Computed values

DFT (PBEsol) gives C54-TiSi₂ (at 6 GPa) a volume of 13.3 Å³ per atom. Measurements on TiSi2 (Fddd) at ambient pressure find a volume of 14.14 Å³/atom (diffraction).
DFT (LDA) gives Cs2ScInF6 (Fm-3m) a theoretical smallest direct gap of 4.282 eV.
DFT (PBE) predicts that B2 ZrCo (Pm-3m) has a density of 7.648 g/cm³, a mean distance to the nearest neighbour of 2.767 Å, a lattice constant a of 3.195 Å and a mean distance from the Co site to its 8 nearest neighbours of 2.767 Å. When it is measured, the density is 7.7 g/cm³ and a = 3.194 Å (diffraction).
DFT (PBE) predicts that PdSi (Pmmn) (remark: doubtful: it includes the strain energy of another functional's geometry) has a formation energy of -0.41 eV per atom. In the lab, PdSi (Pnma) shows a formation enthalpy of -57.8 kJ/mol.
DFT (LDA) gives Li₂FCl (P4/mmm) a theoretical smallest direct gap of 6.105 eV.
DFT (PBEsol) predicts that B1 SiC ((001) plane strained biaxially by +1%) has a density of states within about 0.2 eV of the Fermi level of 0.147 states/eV per atom, an energy relative to the unstrained cell of 2.045 meV/atom, a mean in-plane stress, positive in tension of 4.064 GPa and a mean Fermi velocity of 4.995 10⁵ m/s.
PET-OMat-S+D3(BJ) (machine-learned potential) gives ordered W₀.₇₅Mo₀.₂₅SSe (Pmm2) ((010) plane strained biaxially by +2%) a volume of 19.3 Å³ per atom.
Stillinger-Weber (force field) predicts that ZnHgCdSe₃ (P3m1) has a shear modulus (Hill average) of 25.53 GPa, a Young's modulus (Hill average) of 66.69 GPa, an elastic constant C11 of 100.7 GPa, an elastic constant C12 of 42.25 GPa, an elastic constant C13 of 35.80 GPa and an elastic constant C33 of 89.07 GPa.
PBE+D3(BJ) gives NiPtTe₂ (R3m) a formation energy of -0.24 eV per atom.
DFT (PBEsol) gives AgLiP₂S₆ (C2) a density of 3.033 g/cm³, a mean distance to the nearest neighbour of 2.146 Å, a lattice constant a of 11.08 Å, a lattice constant b of 6.827 Å, a lattice constant c of 6.605 Å and a β of the conventional cell of 126.0 °.
DFT (LDA) gives NiCoGeSi (P2₁) (+1.2% uniaxial deformation along [010]) a volume of 11.2 Å³ per atom.
DFT (PBE) predicts that HfGeO₄ (Cmmm) has an electron effective mass of 0.32 electron masses.
DFT (PBE) gives SnSi2O6 (C2) (+0.5% uniaxial strain along [100]) a volume of 14.9 Å³ per atom.
SCAN gives ordered MgSn₀.₅Ge₀.₅O₃ (R3) ((112̄0) plane strained biaxially by +1%) a theoretical band gap of 2.68 eV.
DFT (PBEsol) gives SnHfZn₂O₆ (R3) ((112̄0) plane strained biaxially by -0.8%) a lattice constant a of 5.250 Å, a lattice constant c of 14.07 Å, a density of 7.715 g/cm³, a mean distance to the nearest neighbour of 1.995 Å, a shortest distance from Zn to its first shell of neighbours of 1.974 Å and a longest distance from Zn to its first shell of neighbours of 1.998 Å.
r2SCAN+rVV10 gives TaAgO₃ (R3̄c) a volume of 12.1 Å³ per atom. Experiment gives TaAgO3 (R3c) a volume of 12.10 Å³/atom (diffraction).